Simulation summary

## cubic Ir2CuGa in Fm-3m
HSE06 results
calculated Eg: 0.00 eV

## tetragonal LaRh2B2O in I4/mmm, strained +3% in shear between [110] and [001]
r2SCAN results
calculated Eg: 0.00 eV

## orthorhombic AtCl3 in Cmc2_1, strained +3.6% in shear between [100] and [001]
M05 results
calculated Eg: 3.29 eV

## trigonal SrCa2As2 in P-3m1, +2.4% equibiaxial strain in (0001), other strain components zero
PBEsol+D3(BJ) results
calculated Eg: 1.38 eV

## tetragonal Cd2AgAu5 in I4/mmm
r2SCAN+rVV10 results
calculated Eg: 0.00 eV

## InAl2NP2 in P3m1, at 16 GPa
LDA results
calculated Eg: 0.25 eV

## tetragonal Ir2MnAl in P4/mmm
WC results
calculated Eg: 0.00 eV

## Fr2PdH6 in Fm-3m, at 3 GPa
optB86b-vdW results
calculated Eg: 3.03 eV

## orthorhombic Hg3ZnSTe3 in Amm2
HISS results
calculated Eg: 0.41 eV

## RbK2F3 in Immm
r2SCAN results
calculated Eg: 5.85 eV

## ferroelectric LiTaO3, +1.6% equibiaxial strain in (10-10), other strain components zero
r2SCAN results
calculated Eg: 4.24 eV
measured: unstrained LiTaO3 (R3c): band gap 4.71 eV (UV absorption edge)

## LaPt4Zn in Cmmm
SCAN+rVV10 results
calculated Eg: 0.00 eV

## orthorhombic In4PAs2Sb in Pmm2
PBEsol results
calculated Eg: 0.00 eV

## Ti4PdAg3 in P4/mmm
LDA results
calculated Eg: 0.00 eV

## orthorhombic Ga2BP3 in Imm2, at the lattice parameters of Al2BP3
PBEsol results
calculated Eg: 0.69 eV

## monoclinic CaGe3S4 in Pm
GW (G₀W₀@r2SCAN) results
calculated Eg: 1.06 eV